Crystal	Space group	Functional	Remark	E_form [eV atom⁻¹]	measured
YAlN2	P4/nmm	PBE	doubtful: it includes the strain energy of another functional's geometry	-1.20	-
ZrTiN2	R3m	PBE	-	-1.40	-
Y4AsP3	Pm-3m	LDA	-	-1.69	-
NbAlC	P4/nmm	SevenNet-0 (machine-learned potential)	-	-0.31	-
CdBeSSe	P3m1	PET-OMat-S (machine-learned potential)	-	-0.68	-
CsCl-type MgRh	-	r2SCAN	-	-0.47	-
LiIn2Ge	Fm-3m	r2SCAN	-	0.01	-
strontium disilicide	P-3m1	PBE	-	-0.36	SrSi2 (I41/amd): formation enthalpy = -120.9 kJ/mol (298 K, Knudsen effusion mass spectrometry and weight loss)
CoCuAl3	P3m1	SevenNet-0 (machine-learned potential)	-	-0.42	-
YAgSn	P63mc	LDA	doubtful: it includes the strain energy of another functional's geometry	-0.70	-
NbRuRhGa	P4mm	vdW-DF2	doubtful: it includes the strain energy of another functional's geometry	-0.23	-
LiAlGeO4	I-4	PBEsol	-	-2.33	-
Nb6SnPb	Pm-3	r2SCAN	-	-0.10	-
MgZnSe2	P3m1	LDA	doubtful: it includes the strain energy of another functional's geometry	-0.93	-
CV2	P-3m1	r2SCAN	-	-0.60	CV2 (phase not stated): formation enthalpy = -147.5 kJ/mol (298 K)
IrO2	P42/mnm	r2SCAN	-	-0.95	formation enthalpy = -242 kJ/mol, or -0.836 eV/atom (tetragonal)
CuPt-ordered In2PAs	-	LAK	doubtful: it includes the strain energy of another functional's geometry	-0.44	-
AlB2-type niobium diboride	P6/mmm	PBE	-	-0.69	formation enthalpy = -0.683 eV/atom (298 K, calorimetry)
HgZnSe2	R3m	optB88-vdW	-	-0.40	-
ScInN2	P4/mmm	LDA	-	-1.14	-
TiMoN2	P-6m2	r2SCAN	-	-1.08	-
tungsten phosphide	P6_3/mmc	PET-MAD-S 1.6 (machine-learned potential)	-	-0.35	-
PtIn2	Fm-3m	PBEsol	-	-0.49	-
SrCaW2O8	I-4	SCAN	doubtful: it includes the strain energy of another functional's geometry	-2.88	-
PdAgSnSb	P3m1	PBEsol	-	-0.26	-
ZrC2	P6/mmm	SCAN	doubtful: it includes the strain energy of another functional's geometry	0.69	-
copper aluminum telluride	I-42d	PBEsol	-	-0.29	-
HfRuNiSi2	I-4m2	PBE	-	-0.71	-
LaCuSi	P63/mmc	PET-MAD-S 1.6 (machine-learned potential)	-	-0.69	-
MoRuRhAl	P4mm	PBE	doubtful: it includes the strain energy of another functional's geometry	-0.45	-
osmium diselenide	P4_2/mnm	PBEsol	-	0.01	OsSe2 (Pa-3): formation enthalpy = -28.7 kcal/mol (298 K)
HgZn2SSe2	I-4m2	PET-OMat-S (machine-learned potential)	-	-0.54	-